Rb2PtS2 (Immm): calculated and measured properties

Volume. Calculations give 27.3 Å³/atom with SevenNet-l3i5 (machine-learned potential), 26.44 Å³/atom with r²SCAN+SOC, 24.44 Å³/atom with LDA, 26.46 Å³/atom with HSE12s+SOC, 25.78 Å³/atom with r²SCAN+rVV10, 26.6 Å³/atom with HSE06, 25.7 Å³/atom with WC, 25.6 Å³/atom with PBEsol, 27.59 Å³/atom with CHGNet 0.3.0 (machine-learned potential), 26.43 Å³/atom with r²SCAN, 25.68 Å³/atom with OFR2, 27.25 Å³/atom with PBE, 25.51 Å³/atom with HSEsol and 25.63 Å³/atom with PET-OMAD-S (machine-learned potential). Experiment gives 26.33 Å³/atom (diffraction).